1. BeHg2Cd2S5 in Imm2: r2SCAN calculated bandgap 0.85 eV
2. Cs2K3NaH4F2 in C2, +1.5% biaxial strain in the (001) plane: PBEsol lowest ω_opt(Γ) (< 0 if imaginary) -53.20 cm^-1, mean clamped-ion dielectric constant 2.698, isotropically averaged refractive index n(λ → ∞) 1.643
3. Rb2H2Te in C2/c: PBEsol lowest ω_opt(Γ) (< 0 if imaginary) -109.8 cm^-1, mean clamped-ion dielectric constant 3.658, isotropically averaged refractive index n(λ → ∞) 1.913
4. Ga4AlAs5 in I-4: PET-OMAD-S (machine-learned potential) bulk modulus K 64 GPa
5. scheelite-type BaMoO4 in I41/a: r2SCAN+SOC V/N 16.8 A^3/atom [experiment: volume 16.67 Å³/atom (298 K, diffraction)]
6. SrPbSSe in P4/mmm: RPA@r2SCAN E_form -1.54 eV/atom
7. La3Ga2 in I4/mmm, -3% biaxial strain in the (001) plane: HSEsol (remark: doubtful: it relaxed to a cell whose proportions differ from the given one's by over 8%) lowest ω_opt(Γ) (< 0 if imaginary) 47.59 cm^-1
8. GaBAs2 in P-4m2, at 3 GPa: r2SCAN+D3(BJ) calculated bandgap 0.74 eV
9. CaRu2GeAs in I4mm: HISS (remark: without LO-TO splitting) highest Γ-point phonon frequency 301 cm^-1
10. AgIn2AsS2 in I-4m2, at 1 GPa: r2SCAN calculated bandgap 0.29 eV
11. MoIr5 in P2/m: OFR2 near-Fermi-level density of states (DOS, window half-width ≈ 0.4 eV) 0.701 states/eV per atom
12. VMn2 in C2/m, on the lattice of VMo2: r2SCAN (remark: doubtful) magnetic moment 1.41 μB per atom
13. EuLiSF in P4/nmm: HSE12s m_e* 0.54 mₑ
14. Zr4CN in Cmmm, +2% biaxial strain in the (010) plane, other dimensions held: r2SCAN lowest ω_opt(Γ) (< 0 if imaginary) 74.38 cm^-1
15. FeIrRhGe in F-43m: r2SCAN (remark: doubtful) lowest ω_opt(Γ) (< 0 if imaginary) -62.93 cm^-1
16. La3HfSc2Ga6 in Cmmm: vdW-DF2 (remark: doubtful: the cell and its end members may not have kept one structure) excess enthalpy over a mechanical mixture of P4/mmm LaScGa2 and P4/mmm LaHfGa2 -1.837 meV/atom
17. TaRh2Al in P4/mmm: PET-OMAD-S (machine-learned potential) bulk modulus K 214 GPa
18. Ir2PtAl4 in R-3m: PET-OMAD-S (machine-learned potential) (remark: without LO-TO splitting) highest Γ-point phonon frequency 364 cm^-1
19. ScHf2Ir3 in P4/mmm: AM05 near-Fermi-level density of states (DOS, window half-width ≈ 0.2 eV) 0.599 states/eV per atom
20. beta-ErH2 in Fm-3m: PBEsol magnetic moment 0.82 μB per atom
21. Cd2HgZn3S6 in P3m1: PBEsol E_form -0.63 eV/atom
22. CeScSi in I4/mmm, -3% biaxial strain in the (001) plane: SevenNet-0 (machine-learned potential) V/N 23.0 A^3/atom [experiment: unstrained CeScSi (I4/mmm): volume 24.26 Å³/atom (diffraction)]
23. CdI2-type ZrTe2, +3% uniaxial strain along [11-20], other dimensions held: LDA lowest ω_opt(Γ) (< 0 if imaginary) 102.7 cm^-1
24. EuZn in P4/mmm: LDA+U V/N 24.5 A^3/atom [experiment: EuZn (Pm-3m): volume 27.61 Å³/atom (diffraction)]